Simulation summary

crystal; space group; expt.; method; result
rhombohedral Li3GdH6; R-3; -; r²SCAN+rVV10; energy of formation -0.31 eV per atom
orthorhombic CaFe4O6; Cmcm; volume = 10.61 Å³/atom (diffraction); r²SCAN+U; volume 10.6 Å³ per atom
cubic ZrCrRh6C; F-43m; -; GGA-PBE; volume 13.9 Å³ per atom
Rb3Ac2Ta3O12; R3; -; HSE; energy of formation -2.83 eV per atom